Simulation summary

Crystal	Symmetry	Case	Method	Calculated direct gap Eg,dir [eV]	lab value
monoclinic NbLi5O5	#12	-	HSE06@PBE	5.215	-
ScAlO3	R3c	-	HSE03	6.490	-
monoclinic BiSbSe3	#9	-	PBE	0.985	-
LaLuO3	I4/mcm	-	HSE06	4.078	LaLuO3 (Pnma): optical gap 5.6 eV (at an unstated temperature, on a single crystal)
BaMg2P2	P-3m1	+0.75% biaxial strain in the (0001) plane	HSE06@PBE	2.558	-
cubic In4HgMgS8	#216	+4.5% (110) biaxial strain, out-of-plane dimension fixed	HSE06	1.426	-
Ga7AlP6Sb2	Pm	-	PBE0	1.571	-
monoclinic HfSSe	#10	(100) plane strained biaxially by +2.25%	HSE06	1.476	-
K2Be2AsBi	P-6m2	-	PBE	0.181	-
orthorhombic SiSnGe2O8	#65	-	HSE06	3.731	-
trigonal Zn3SSeTe	#156	(0001) plane strained biaxially by -1.5%	HSE06@PBE	1.050	-
monoclinic SnCO4	#9	-	PBE0@PBE	4.982	-